GGA-PBEsol gives TiRuNiAl in P4mm, tetragonal a (ρλ)_avg over directions of 17.12 10⁻¹⁶ Ω m², an in-plane ρλ product of 12.07 10⁻¹⁶ Ω m², a ρλ along the c-axis of 105.0 10⁻¹⁶ Ω m², a ν (Hill average) of 0.290, a polycrystalline longitudinal elastic wave velocity v_l of 6.663 km/s and a transverse elastic wave velocity in the polycrystal of 3.622 km/s.

DFT-LDA gives graphite (carbon) in P63/mmc, hexagonal (-0.5% biaxial strain in the (0001) plane) an elastic strain energy of 1.694 meV/atom and a mean in-plane normal stress in the tension-positive convention of -6.816 GPa.

GGA-PBEsol predicts that ordered In0.25Ga0.75As in P-4m2, tetragonal has a unit cell dimension a of 4.073 Å, a c of 11.57 Å, a calculated density of 5.395 g/cm^3 and a mean nearest-neighbour (NN) spacing of 2.480 Å.

PET-OMAD-S (machine-learned potential) gives Y2PS in P4/mmm, tetragonal a Hill-averaged shear modulus G_H of 52.76 GPa, an aggregate Young's modulus Y (VRH) of 133.4 GPa, a max. Γ phonon freq. (computed cell) of 299.9 cm^-1, a mixing enthalpy with respect to Fm-3m YS and Fm-3m YP of -56.99 meV/atom, a ν (Hill average) of 0.264 and a polycrystalline longitudinal elastic wave velocity v_l of 5.904 km/s.

PET-OMAD-S+D3(BJ) (machine-learned potential) predicts that HT-lithium cobaltate (-3% biaxial strain in the (10-10) plane) has a mean κ_lat (T = 300 K) of 40.98 W m⁻¹ K⁻¹, an in-plane (⊥ c) lattice thermal conductivity at 300 K of 54.78 W m⁻¹ K⁻¹, a lattice contribution to the c-axis thermal conductivity at 300 K of 13.38 W m⁻¹ K⁻¹ and an average κ_L at 300 K (isotopically pure) of 41.95 W m⁻¹ K⁻¹. In the lab, unstrained LiCoO2 (R-3m) shows a thermal conductivity of 4 W/(m K) (polycrystal, 280 K, steady-state).

HSE06@PBE predicts that AlIn2P2As in I-4m2, tetragonal has a calculated smallest direct gap of 1.630 eV.

GGA-PBEsol gives InBP2 in R3m, rhombohedral a Debye temperature from elastic constants of 397.4 K.

PET-OMAD-S (machine-learned potential) gives RuPd in P4/mmm, tetragonal a Debye temperature from elastic constants of 443.3 K.

GGA-PBEsol predicts that RuCuAl2 in P4/mmm, tetragonal has an electronic DOS in a window of about ±0.2 eV centered on the Fermi energy of 0.298 states/eV per atom, a Fermi-surface average of v_F of 6.629 10⁵ m/s, a Hill-averaged shear modulus G_H of 90.89 GPa, an aggregate Young's modulus Y (VRH) of 231.6 GPa, an elastic modulus C11 of 267.0 GPa and an elastic modulus C12 of 126.1 GPa.

GGA-PBE predicts that boron nitride (BN) in P-6m2, hexagonal has an electronic DOS in a window of about ±0.2 eV centered on the Fermi energy of 0.217 states/eV per atom, a Fermi-surface average of v_F of 8.699 10⁵ m/s and an E − E_ZB of 2531 meV/atom.

PET-OMat-S (machine-learned potential) predicts that AlB2-type vanadium diboride in P6/mmm, hexagonal (remark: without LO-TO splitting) has a top zone-centre optical mode of 911 cm^-1.

MACE-MPA-0 (machine-learned potential) predicts that HfNbN in P3m1 (remark: without LO-TO splitting) has a top zone-centre optical mode of 532 cm^-1.

PET-MAD-S 1.6 (machine-learned potential) predicts that zinc-blende GaSb in F-43m (+1% biaxial strain in the (001) plane) has a cell volume per atom of 29 Å3/atom.

GGA-PBEsol predicts that LaCdGe in P63mc, hexagonal has an in-plane ρλ product of 15.91 10⁻¹⁶ Ω m², a ρλ along the c-axis of 15.21 10⁻¹⁶ Ω m², a ν (Hill average) of 0.254, a polycrystalline longitudinal elastic wave velocity v_l of 4.079 km/s, a transverse elastic wave velocity in the polycrystal of 2.344 km/s and a Debye temperature from elastic constants of 266.2 K.

PBEsol+D3 predicts that Ca2AsBr in R-3m, rhombohedral has a calculated electronic band gap of 1.4 eV.

GGA-PBEsol gives HfTiCN in P3m1, trigonal an electronic DOS in a window of about ±0.2 eV centered on the Fermi energy of 0.567 states/eV per atom, a Fermi-surface average of v_F of 3.239 10⁵ m/s, a Hill-averaged shear modulus G_H of 69.58 GPa, an aggregate Young's modulus Y (VRH) of 190.0 GPa, an elastic modulus C11 of 432.7 GPa and an elastic modulus C12 of 145.1 GPa.